DFT results

## Li₄MgZr₁₅N₂₀ (#83)
DFT (r2SCAN) results
calculated energy gap: 0.00 eV

## chalcopyrite TlAgS₂
r2SCAN+rVV10 results
bulk modulus B_0: 57 GPa

## TlFe2Te2 (Cmmm)
DFT (r2SCAN) results
formation enthalpy: -0.15 eV per atom

## VO (#194), temperature: 300
r2SCAN+U results
remark: without scattering by spins
largest eigenvalue of κ_lat (r2SCAN+U, phonon BTE, T = 300 K): 60.75 W/mK
average lattice thermal conductivity of the isotopically pure crystal at room temperature (BTE, r2SCAN+U): 57.42 W/mK
lattice thermal conductivity along the a axis at room temperature from the Boltzmann transport equation with r2SCAN+U: 55.70 W/mK
b-axis κ_L at room temperature from the phonon BTE with r2SCAN+U: 55.70 W/mK
phonon thermal conductivity in the c direction at room temperature from the BTE with r2SCAN+U force constants: 60.75 W/mK

## Cu2InGaO4 (P-3m1), (11-20) surface
r2SCAN+rVV10 results
surface energy σ: 1.06 J/m^2

## Sn(NH3)ICl (P-1)
hybrid DFT (HSE06) results
calculated minimum direct band gap: 3.61 eV

## TaSe3 (P21/m)
r2SCAN, from the optical spectrum results
intraband plasma frequency: 4.92 eV

## Li₅SbO₅ (#12)
DFT (r2SCAN) results
shear elastic modulus: 72 GPa
elastic modulus (E): 175 GPa

## HfZr₂N₄ (#122)
DFT (r2SCAN) results
total magnetic moment per atom: 0.00 μB/atom

## Ti₅Si₃C(101̄1) (#193)
DFT (r2SCAN) results
surface energy σ: 2.29 J/m^2

## ZnSiSe₃ (#8)
r2SCAN+rVV10 results
bulk modulus B_0: 39 GPa

## LiAgAl2Te4 (I-4)
HSE06+D3 results
calculated minimum direct band gap: 2.85 eV
mass per unit volume: 4.94 g/cc
decomposition energy (negative if stable): -1 meV/atom

## GaVO₄ (#63)
r2SCAN+U results
high-frequency dielectric constant ε_∞: 4.14
minimum optical vibrational frequency: 158 cm⁻¹
maximum zone-center phonon frequency with LO-TO splitting: 1032 cm⁻¹
largest principal refractive index: 2.08
largest principal Born effective charge of V: 4.16 e

## AlTi4N5 (I4/mmm), spin-orbit: if heavy
linear response in r2SCAN results
electron-phonon coupling constant: 0.85

## Zn₂Ga₂Te₃ (#141)
r2SCAN+rVV10 results
formation enthalpy: -0.40 eV per atom

## AgBr₂ (#129)
DFT (r2SCAN) results
transparency bandwidth above the lowest plasmon energy: 0.85 eV
hyperbolic window width ΔE: 2.36 eV
chroma √(a*² + b*²): 46
lightness L*: 82
CIELAB a*: -13
b* (yellowness/blueness): 44

## KSmO₂ (#194)
hybrid DFT (HSE06) results
remark: 4f levels left out
calculated energy gap: 5.40 eV

## GdScO3 (Pnma)
DFT (r2SCAN) results
volume: 12.5 A^3/atom
experiment: volume 12.47 Å³/atom (diffraction)

## Pt5Hf4GeS20 (C2/m)
r2SCAN+rVV10 results
total magnetic moment per atom: 0.00 μB/atom

## CdAl2SnSb4 (I-4)
DFT (r2SCAN) results
total magnetic moment per atom: 0.00 μB/atom

## LiZn₃ (#155)
DFT (r2SCAN) results
electrical resistivity at 300 K: 10.0 uOhm cm

## ReRuOs(110) (#63)
DFT (r2SCAN) results
surface energy σ: 3.29 J/m^2

## Ta2Nb2C3S2 (P-3m1), gap: HSE06, wavelength: 248, period: 100, width: 30, height: 150
Meep, on r2SCAN+rVV10 results
248 nm extinction ratio as a wire-grid polarizer: 43.1 dB
248 nm transmittance as a wire-grid polarizer: 41 %

## Zr6Ti2Re (C2/m), (310) surface
DFT (r2SCAN) results
surface energy σ: 1.86 J/m^2

## cubic BaFeO₃
phonons alone in PBEsol, with the spins held in order, at 300 K results
phonon-limited electron mean free path at room temperature: 2.2 nm
resistivity due to electron-phonon scattering at room temperature: 84.36 uOhm cm

## AgCuVO₄ (#62), temperature: 300
Boltzmann equation in PET-MAD, on a structure that the potential relaxed and DFT didn't results
ratio of coherences' conductivity κ_C to total lattice thermal conductivity at room temperature (Boltzmann equation, machine-learned force field): 30.60 %
fractional four-phonon scattering rate Γ_4/Γ_tot of heat-carrying phonons at room temperature from the Boltzmann transport equation (BTE) using an ML interatomic potential: 15.8 %
phonon MFP at 50% of cumulative κ_L at room temperature from the Boltzmann transport equation with an MLIP: 5.9 nm
300 K lattice thermal conductivity (LTC) along a from the Peierls–Boltzmann equation using a machine-learned potential: 1.32 W/mK
lattice thermal conductivity along the b axis at room temperature from the Boltzmann transport equation with a machine-learning potential: 1.76 W/mK
κ_L along c at room temperature (MLIP-BTE): 1.34 W/mK

## ordered BiOI₀.₅Cl₀.₅ (#51), temperature: 300
r2SCAN+rVV10 results
phonon thermal conductivity along the c axis at room temperature from r2SCAN Boltzmann transport calculations: 0.41 W/mK

## NaAg₃Sc₄S₈ (#166)
HSEsol results
calculated minimum direct band gap: 2.61 eV
mass per unit volume: 4.30 g/cc
decomposition energy (negative if stable): 30 meV/atom

## Er₂Mo₂O₇ (#4)
r2SCAN+U, quasi-harmonic to first order results
r2SCAN+U mean linear CTE at room temperature: 5.8 ppm/°C
mean linear thermal expansion coefficient from 300 to 1000 K calculated with r2SCAN+U: 6.9 ppm/°C
r2SCAN+U Grüneisen parameter γ at room temperature: 0.99
r2SCAN+U thermal pressure coefficient at room temperature: 2.61 MPa/K

## La3AgIn2Se8 (Cmc21)
DFT (r2SCAN) results
formation enthalpy: -1.52 eV per atom

## HfTa₄As₅(011̄2) (#160)
r2SCAN+rVV10 results
surface energy σ: 1.56 J/m^2

## B2 NiAl (#221)
DFT (r2SCAN) results
r2SCAN resistivity of a square wire of width 8 nm at room temperature: 15.1 uOhm cm